## ZrTiIr2 [P4/mmm]
r2SCAN results
V_zz(Ir): -8.80 ×10²¹ V/m²
EFG asymmetry parameter η at the Ir site: 0.00
modulus of the iridium nuclear quadrupole coupling e²Qq/h: 174 MHz
maximum iridium nuclear quadrupole resonance (NQR) frequency: 86.8 MHz

## Cu4MnS4 [I-42m]
r²SCAN+SOC results
magnetocrystalline anisotropy coefficient: -0.11 MJ/m³
E_MCA: -0.10 meV per magnetic atom

## BaAuInAl2 [I4mm], Mössbauer hyperfine parameters of 197Au
r2SCAN results
quadrupole splitting ΔE_Q of Au: 0.41 mm/s
V_zz(Au): 3.85 ×10²¹ V/m²
EFG asymmetry parameter η at the Au site: 0.00

## V14MoAu [P4/mmm]
r2SCAN results
V_zz(Au): 1.94 ×10²¹ V/m²
EFG asymmetry parameter η at the Au site: 0.67

## LaMn3Cr4O12 [Im-3], at 300 K
r²SCAN+U results
phonon thermal conductivity (κ_ph): 18 W/mK
κ_lat (grain size 100 nm): 7.7 W/mK
lattice thermal diffusivity: 5.9 mm²/s

## CoRhPd [I4mm]
r²SCAN+SOC results
μ_orb of Rh (spins ∥ c): 0.063 μB
μ_orb of Pd (spins ∥ c): 0.037 μB
orbital moment of Rh for a-axis magnetisation: 0.076 μB
orbital moment of Pd for a-axis magnetisation: 0.037 μB

## chalcopyrite-ordered InGaAs2, As_{In}
HSE06 results
ε(+2/+1) − E_v: 0.30 eV
E_c − ε(+2/+1): 0.56 eV
ε(+1/0) − E_v: 0.66 eV
E_c − ε(+1/0): 0.20 eV

## HfTi3O8 [P-1], Cl on O's site, site 2i at 0.42 0.63 0.65, in the growth that favours it most
r²SCAN with HSE06 band edges results
remark: further charges may be stable
defect formation energy E^f for a mid-gap Fermi level: 0.85 eV

## Al(111) on a LaOBr(001) substrate
r²SCAN+rVV10 results
metal–substrate distance: 3.53 Å

## amorphous Hf2Si2O5N2, N vacancy, mean over sites
HSE06 results
remark: this method missed its lab check in oxides; a learned potential made the glass; only 2 of 6 sites gave a value
vertical transition level (0 → -1) relative to the valence band maximum: 4.13 eV
vertical charge transition level below the CBM, charge 0 to -1: 0.34 eV

## alpha-Li2IrO3 [C2/m]
r²SCAN+D3 results
net magnetization: 0.0 μ_B/atom

## Sc3Pt3CuGe2 [P-62m]
r2SCAN results
V_zz(Pt): -9.66 ×10²¹ V/m²
EFG asymmetry parameter η at the Pt site: 0.96

## TiMn2 [P6_3/mmc]
r²SCANh results
ΔH_f: 0.0 eV/atom
experimental value: formation enthalpy -87 kJ/mol (at 298 K, by drop calorimetry)

## TiFePd2 [P4/mmm]
r²SCAN+SOC results
magnetocrystalline anisotropy coefficient: 0.075 MJ/m³
E_MCA: 0.027 meV per magnetic atom

## SrCaNF [R3m], Co_{Ca}, in the growth that favours it most
r²SCAN with HSE06 band edges results
energy of formation for net charge +1 with the electron chemical potential at the VBM: 0.11 eV

## RbAuPo2 [P4/mbm]
r²SCAN+rVV10 results
modulus of the gold nuclear quadrupole coupling e²Qq/h: 318 MHz
maximum gold nuclear quadrupole resonance (NQR) frequency: 161 MHz

## Sc3Cu2Au [P-3m1]
r2SCAN results
V_zz(Au): -0.51 ×10²¹ V/m²
EFG asymmetry parameter η at the Au site: 0.00
modulus of the gold nuclear quadrupole coupling e²Qq/h: 6.76 MHz
maximum gold nuclear quadrupole resonance (NQR) frequency: 3.38 MHz

## olivine-type dicalcium germanate, Sb_{Ge}, in the growth that favours it most
r²SCAN with HSE06 band edges results
defect formation energy E^f for a mid-gap Fermi level: 0.59 eV

## Rb3PrBi2Se6 [C2/m]
HSE06 results
remark: 4f levels left out
calculated E_g^SOC: 2.00 eV
calculated direct band gap with SOC: 2.04 eV

## BaSnS2 [P21/c]
r²SCAN+SOC results
number density of carriers of each sign without doping at 900 K: 4.1e+14 cm^-3

## Sc2CoP [Amm2]
r²SCAN+SOC results
magnetocrystalline anisotropy coefficient: 0.12 MJ/m³
E_MCA: 0.050 meV per magnetic atom

## silver tantalate [R-3c], vanadium substituting for tantalum
r²SCAN with HSE06 band edges results
remark: further charges may be stable
E_c − ε(−2/−3): 0.34 eV

## YAuBi2 [I4/mmm], Mössbauer hyperfine parameters of 197Au
r²SCAN+rVV10 results
quadrupole splitting ΔE_Q of Au: -0.45 mm/s
V_zz(Au): -4.25 ×10²¹ V/m²
EFG asymmetry parameter η at the Au site: 0.00

## PdPaBr6 [C2/m]
r²SCAN+rVV10 shifted to the HSE06 gap results
index of refraction n for 589 nm light: 2.10